LDA run on PtNi₆ [C2/m] finished: volume = 10.8 Å³/atom
PBE run on La2Sn [P63/mmc] finished: volume = 32.3 Å³/atom
PET-OMat-S (machine-learned potential) run on In₅AlAs₄P₂ [Pmm2] finished: volume = 27.4 Å³/atom
r2SCAN+D3(BJ) run on Hf₄S₄TeSe₃ [P1] finished: volume = 24.7 Å³/atom
PBEsol run on HfNiSi₄ [C2/m] finished: volume = 15.2 Å³/atom
PBEsol run on Ga2AlPAs2 [I-4m2] finished: volume = 21.9 Å³/atom
PBEsol run on In12P6BiSb4As [Cm] finished: volume = 29.5 Å³/atom
PBE run on HgMgZn₂S₂Se₂ [P1] finished: volume = 24.2 Å³/atom
SevenNet-l3i5 (machine-learned potential) run on BaCu2Ga [R-3m] finished: volume = 23.1 Å³/atom
PET-OMat-S+D3(BJ) (machine-learned potential) run on AgGaSeTe [C2] finished: volume = 27.4 Å³/atom
SevenNet-0 (machine-learned potential) run on MnZn [Pm3̄m] finished: volume = 13.6 Å³/atom [measured: volume 14.47 Å³/atom (diffraction)]
GFN1-xTB (tight binding) run on Al₄As₂PSb [Pm] finished: volume = 22.3 Å³/atom
PET-MAD-S 1.6 (machine-learned potential) run on HfMoO5 [Cm] finished: volume = 14.3 Å³/atom
PBEsol run on Al₆As₃SbP₂ [Cm] finished: volume = 23.0 Å³/atom
PBEsol run on CoPt3Ni2 [P4/mmm] finished: volume = 12.9 Å³/atom
LAK run on AuPTeI [Pmc2₁] finished: volume = 31.5 Å³/atom
Stillinger-Weber (force field) run on Zn₄Te₃Se [Amm2] finished: volume = 26.9 Å³/atom
PBE run on ZrTiSi2Ge2 [P2] finished: volume = 16.5 Å³/atom
PBEsol run on Rh₂S₃ [R3̄c] finished: volume = 16.1 Å³/atom [measured: Rh2S3 (Pbcn): volume 15.54 Å³/atom (diffraction)]
PBE+D3(BJ) run on Bi₂Sb₂Se₃Te₃ [Pm] finished: volume = 29.8 Å³/atom
r2SCAN run on Ta3SiGe4 [P-43m] finished: volume = 24.1 Å³/atom
PBEsol run on Hf₃Zr₃C₂N₄ [Pm] finished: volume = 11.9 Å³/atom
PBEsol run on Cd2As3I [C2/c] finished: volume = 26.2 Å³/atom [measured: volume 26.35 Å³/atom (diffraction)]
PBE run on cubic CdSe [F4̄3m] finished: volume = 29.7 Å³/atom [measured: CdSe (P63mc): volume 28.05 Å³/atom (diffraction)]
PET-OMat-S (machine-learned potential) run on Hf₂GaSi [Pmn2₁] finished: volume = 18.0 Å³/atom
PET-OMat-S (machine-learned potential) run on In₃Ga₂P₂As₃ [Imm2] finished: volume = 25.9 Å³/atom
WC run on defect chalcopyrite ZnIn₂Te₄ finished: volume = 32.4 Å³/atom
PBEsol run on In₅As₂Sb₃ [R3m] finished: volume = 32.1 Å³/atom
r2SCAN+D3(BJ) run on TlGaSeTe [R3m] finished: volume = 30.3 Å³/atom
PBE+D3(BJ) run on BiSbSeTe₂ [R3m] finished: volume = 30.7 Å³/atom
PBE+D3(BJ) run on NaSbSeTe [Pmn21] finished: volume = 28.0 Å³/atom
MACE-MPA-0 (machine-learned potential) run on CoAg3 [Pm-3m] (remark: not the ground state) finished: volume = 16.5 Å³/atom